Computed values

PBE predicts that MgCdSe$_{2}$ (R3m) has a volume of 28 Å³ per atom.

r²SCAN+SOC gives IrAl3 (P63/mmc) (-3% biaxial strain in the (0001) plane) a volume of 15 Å³ per atom.

GW (G0W0@PBEsol) predicts that cubic BAs (pressure: 2.5 GPa) has a calculated smallest direct gap of 4.139 eV. In experiments on BAs (F-43m) at ambient pressure, the smallest direct gap is 4.12 eV (298 K, ellipsometry).

PET-OMat-S (machine-learned potential) gives IrPtAg$_{2}$ (P4/mmm) a lowest optical phonon at the zone centre (negative if imaginary) of 52.67 cm⁻¹.

r2SCAN gives face-centered cubic Sr a volume of 57 Å³ per atom. Experiment gives it a volume of 56.32 Å³/atom (diffraction).

EAM (force field) gives MoWAl$_{6}$ (P4/mmm) (remark: doubtful: it relaxed to a cell whose proportions differ from the given one's by over 8%) a volume of 17 Å³ per atom.

PBEsol gives MAX-phase Ti$_{2}$AlN (-2% equibiaxial strain in (0001)) a lattice constant a of 2.906 Å, a lattice constant c of 13.70 Å, a density of 4.535 g/cm³, a mean distance to the nearest neighbour of 2.236 Å, a shortest distance from N to its first shell of neighbours of 2.046 Å and a longest distance from N to its first shell of neighbours of 2.046 Å. Experiment gives unstrained Ti2AlN (H phase, P63/mmc) a density of 4.31 g/cm³ (298 K, from X-ray lattice parameters). Experiment gives unstrained Ti2AlN (P63/mmc) a = 2.987 Å (powder, X-ray diffraction).

PET-OMAD-S (machine-learned potential) predicts that C (Fd$\bar{3}$m) (uniaxially strained by +1.6% along [001], zero transverse strain) (remark: without LO-TO splitting) has a highest zone-center phonon frequency of 1265 cm⁻¹. As measured, unstrained C (diamond, Fd-3m) has a highest zone-centre phonon of 1332.3 cm⁻¹ (triply degenerate, only first-order mode, Raman).

PBEsol gives GaBPSb (P3m1) a mean electron effective mass of 0.37 electron masses.

LDA (VWN) predicts that ZrTaN2 (P-6m2) has a density of states within about 0.2 eV of the Fermi level of 0.361 states/eV per atom and a mean Fermi velocity of 4.603 10⁵ m/s.

PBEsol gives half-Heusler MgAuSn (F$\bar{4}$3m) a density of states within about 0.2 eV of the Fermi level of 0.340 states/eV per atom, a mean Fermi velocity of 10.11 10⁵ m/s, a shear modulus (Hill average) of 30.58 GPa, a Young's modulus (Hill average) of 81.12 GPa, an elastic constant C11 of 111.3 GPa and an elastic constant C12 of 61.24 GPa.

PBEsol predicts that ZnSiN$_{2}$ (P3m1) (-2% equibiaxial strain in (0001)) has a strain normal to the (0001) plane of 0.922 %.

PBEsol predicts that rock-salt ZrN (Fm$\bar{3}$m) has a volume of 12 Å³ per atom. As measured, ZrN (Fm-3m) has a volume of 11.99 Å³/atom (diffraction).

r²SCAN+D3(BJ) predicts that InGaAlP$_{3}$ (P3m1) (uniaxial [0001] strain of +0.8%) has a calculated smallest direct gap of 1.580 eV.

PET-MAD-S 1.6+D3(BJ) (machine-learned potential) gives MgGeN$_{2}$ (R$\bar{3}$m) an elastic constant C44 of 149.2 GPa, a Poisson's ratio (Hill average) of 0.197, a longitudinal speed of sound in a polycrystal of 8.793 km/s, a transverse speed of sound in a polycrystal of 5.399 km/s and an elastic Debye temperature of 845.7 K.

r2SCAN predicts that cubic AlP (-1% equibiaxial strain in (001)) has a hole mass (harmonic mean over directions) of 0.368 m_e, an energy relative to the unstrained cell of 1.838 meV/atom and a mean in-plane stress, positive in tension of -1.437 GPa.

PBEsol gives ScAgSn (F$\bar{4}$3m) a Poisson's ratio (Hill average) of 0.302, a longitudinal speed of sound in a polycrystal of 4.536 km/s, a transverse speed of sound in a polycrystal of 2.414 km/s, an elastic Debye temperature of 286.1 K and a mean Fermi velocity of 3.505 10⁵ m/s.

PBE+D3(BJ) predicts that In$_{3}$Sn (I4/mmm) (remark: doubtful: the k-mesh, or the interpolation on it, may be too coarse) has a density of states within about 0.4 eV of the Fermi level of 0.452 states/eV per atom.

PBEsol predicts that cubic Rb$_{2}$S (pressure: 4 GPa) has a bulk modulus of 34 GPa.

PBEsol predicts that delta′-NbN (P6$_{3}$/mmc) (+1.2% equibiaxial strain in (0001)) has a resistivity at 300 K of 15 μΩ cm. Experimentally, unstrained NbN (phase not stated) has a resistivity of 78 μΩ cm.

PBEsol+D3 gives InAl$_{3}$P$_{4}$ (P$\bar{4}$m2) (remark: doubtful) a mean electron effective mass of 0.32 electron masses.

GW (G0W0@PBE) gives KAuF6 (R-3m) a calculated smallest direct gap of 5.908 eV.

optB88-vdW gives ω-Ti (-1.5% equibiaxial strain in (0001)) a density of states within about 0.2 eV of the Fermi level of 1.009 states/eV per atom, a mean Fermi velocity of 2.418 10⁵ m/s, a Drude plasma energy (mean over directions) of 3.563 eV, a Drude plasma energy (in the basal plane) of 3.564 eV, a Drude plasma energy (along c) of 3.561 eV and a resistivity times mean free path, ρλ (mean over directions) of 12.24 10⁻¹⁶ Ω m². When unstrained Ti (P63/mmc) is measured, the plasma energy is 2.52 eV (Drude fit by eye to infrared optical constants).

LDA gives Heusler ZrNi2Ga (Fm-3m) a volume of 13 Å³ per atom. Experiment gives it a volume of 14.21 Å³/atom (diffraction).